Calculated properties

Task: estimate the SevenNet-0 (machine-learned potential) result for La$_{2}$YLuO$_{6}$ (P3m1) (P3m1 order with 10% unlike pairs).
Answer: average volume per atom 15.0 Å3/atom

Q: What does PBE give for hexagonal GaN (+2.4% biaxial strain in the (10-10) plane)?
A: The unit cell dimension c is 5.370 Å, the density is 5.711 g/cm^3, the avg. NN distance r$_{NN}$ is 1.976 Å, the shortest Ga–neighbor distance in the first coordination shell is 1.976 Å, the longest Ga bond length in the first coordination shell is 2.011 Å and the ε$_{zz}$ (z normal to the (10-10) plane) is -1.323 %.
As measured, unstrained GaN (P63mc) has a density of 6.1 g/cm³ (298 K). As measured, unstrained GaN (α, P63mc) has a = 3.189, c = 5.184 Å.

Task: estimate the rev-vdW-DF2 result for Mo$_{4}$Se$_{5}$Te$_{3}$ (Pm).
Answer: average volume per atom 22.4 Å3/atom

Task: estimate the GFN1-xTB (tight binding) result for In6GaAlN8 (Pm) (at 12 GPa).
Answer: average volume per atom 14.4 Å3/atom

Q: What does SCAN give for a sheet of InGaSeTe (-1.2% biaxial strain in its plane)?
A: The calculated energy gap is 0.64 eV.

Task: estimate the HSE06@PBE result for cotunnite-type ZrO$_{2}$ (Pnma).
Answer: calculated energy gap 4.78 eV
In the lab, ZrO2 (P21/c) shows a band gap of 5.5 eV.

Task: estimate the PBEsol result for ScCu2InO4 (P-3m1) (remark: doubtful).
Answer: average high-frequency dielectric constant 5.781 and zero-frequency electronic refractive index (directional average) 2.404

Q: What does PBE give for Sn$_{2}$NF$_{4}$Cl (Pmmm)?
A: The average volume per atom is 21.4 Å3/atom.

Task: estimate the SevenNet-0 (machine-learned potential) result for Pb$_{3}$BPO$_{3}$ (P6$_{3}$/mmc).
Answer: compression modulus 59 GPa

Q: What does PBE give for MgAlSe$_{2}$I (P2/m) (remark: doubtful)?
A: The hole conductivity effective mass (directional harmonic mean) is 0.724 m_e.

Task: estimate the AM05 result for GaAlNP (Pmm2) (remark: doubtful).
Answer: electronic density of states near the Fermi level (within about 0.2 eV) 0.045 states/eV per atom

Task: estimate the LDA result for a 2D sheet of Bi$_{2}$Te$_{2}$Se (+0.75% biaxial strain in its plane).
Answer: electron affinity 4.87 eV

Task: estimate the SevenNet-0 (machine-learned potential) result for B$_{4}$AlNSb$_{4}$ (R3m).
Answer: average volume per atom 16.9 Å3/atom

Task: estimate the r2SCAN result for Mn$_{7}$CdO$_{12}$ (Im-3).
Answer: magnetization M 1.35 μ_B/atom

Q: What does LDA give for KZnP (P6$_{3}$/mmc) (+1% biaxial strain in the (0001) plane)?
A: The calculated energy gap is 0.67 eV.

Q: What does PBEsol give for β-CuAlO$_{2}$ (+3% biaxial strain in the (010) plane) (remark: doubtful)?
A: The hole conductivity effective mass (directional harmonic mean) is 8.117 m_e.
Experiment gives unstrained CuAlO2 (delafossite 3R, R-3m) a hole mass of 0.6 m_e (single crystal, in the basal plane, 300 K, ARPES).

Q: What does LAK give for Ga$_{4}$N$_{3}$P (P3m1)?
A: The electronic density of states near the Fermi level (within about 0.2 eV) is 0.046 states/eV per atom.

Task: estimate the PBEsol+SOC result for InAgTe$_{2}$ (P-42$_{1}$m) (remark: doubtful).
Answer: electronic density of states near the Fermi level (within about 0.2 eV) 0.254 states/eV per atom

Q: What does PBE give for Pb$_{3}$CdSn$_{2}$Te$_{6}$ (Amm2) (-2% biaxial strain in the (100) plane)?
A: The longest Te bond length in the first coordination shell is 3.294 Å and the ε$_{zz}$ (z normal to the (100) plane) is 0.329 %.

Task: estimate the PBE result for dhcp Pd (+1% biaxial strain in the (0001) plane).
Answer: electronic density of states near the Fermi level (within about 0.2 eV) 2.289 states/eV per atom, average v$_{F}$ 2.156 10⁵ m/s, strain-induced change in total energy 2.508 meV/atom and mean biaxial stress (tension positive) 2.368 GPa

Task: estimate the vdW-DF2 result for PtNiSi (F-43m) (-3% biaxial strain in the (110) plane).
Answer: electronic density of states near the Fermi level (within about 0.2 eV) 0.447 states/eV per atom and average v$_{F}$ 6.252 10⁵ m/s

Task: estimate the PBEsol result for Rb$_{2}$SnGeBr$_{6}$ (P4/mmm).
Answer: calculated energy gap 0.00 eV

Q: What does PBE give for TaWGeSi$_{3}$ (Amm2)?
A: The electronic density of states near the Fermi level (within about 0.2 eV) is 0.244 states/eV per atom.

Task: estimate the PBE result for Na$_{3}$LiZn$_{2}$S$_{4}$ (Imm2) (+0.8% uniaxial strain along [100]) (remark: doubtful).
Answer: hole conductivity effective mass (directional harmonic mean) 1.239 m_e

Q: What does PET-OMat-S+D3(BJ) (machine-learned potential) give for BiSb$_{3}$Se$_{6}$ (R3m)?
A: The G$_{H}$ is 19.79 GPa, the Hill-averaged Young's modulus is 51.14 GPa, the elastic stiffness coefficient c$_{11}$ is 79.57 GPa, the elastic stiffness coefficient c$_{12}$ is 26.79 GPa, the elastic stiffness coefficient c$_{13}$ is 28.10 GPa and the elastic stiffness coefficient c$_{33}$ is 51.37 GPa.

Q: What does r2SCAN give for SnLa$_{2}$TiO$_{6}$ (R-3)?
A: The density is 6.214 g/cm^3, the avg. NN distance r$_{NN}$ is 2.101 Å, the unit-cell edge length a is 6.030 Å, the unit cell dimension c is 13.76 Å and the average distance from the Sn site to its 6 nearest neighbors is 2.417 Å.

Q: What does PBEsol give for Fe$_{2}$NF (P-4m2) (at 5 GPa)?
A: The unit-cell edge length a is 2.528 Å, the unit cell dimension c is 5.903 Å, the density is 6.368 g/cm^3, the avg. NN distance r$_{NN}$ is 1.880 Å and the average distance from the Fe site to its 2 nearest neighbors is 1.813 Å.

Task: estimate the PBEsol result for siderite (FeCO$_{3}$) (+3% uniaxial strain along [1-100], other dimensions held).
Answer: electronic density of states near the Fermi level (within about 0.2 eV) 0.939 states/eV per atom, spin polarization near the Fermi level -100 %, largest atomic spin magnetic moment 3.400 Bohr magnetons, strain-induced change in total energy 5.309 meV/atom and uniaxial stress (tension positive) 6.090 GPa
In experiments on unstrained FeCO3 (calcite type, R-3c), the ordered moment is 5 μB (for Fe, neutron diffraction).

Q: What does r2SCAN give for Ge$_{5}$Si$_{11}$ (Pm) (+1% biaxial strain in the (010) plane)?
A: The average volume per atom is 21.2 Å3/atom.

Task: estimate the Stillinger-Weber (force field) result for Zn7S5Se2 (I-4m2) (+3.38% shear strain between [001] and [100]).
Answer: strain-induced change in total energy 2.438 meV/atom and tangential stress 1.147 GPa

Task: estimate the PBE result for a 2D sheet of SnSe$_{2}$ (+2% biaxial strain in its plane).
Answer: strain-induced change in total energy 7.411 meV/atom and mean in-plane stress (σ$_{xx}$ + σ$_{yy}$)/2 (negative in compression) 1.324 N/m

Task: estimate the SevenNet-l3i5 (machine-learned potential) result for SnC2O6 (C2).
Answer: lowest zone-centre optic mode frequency (negative when imaginary) 89.86 cm-1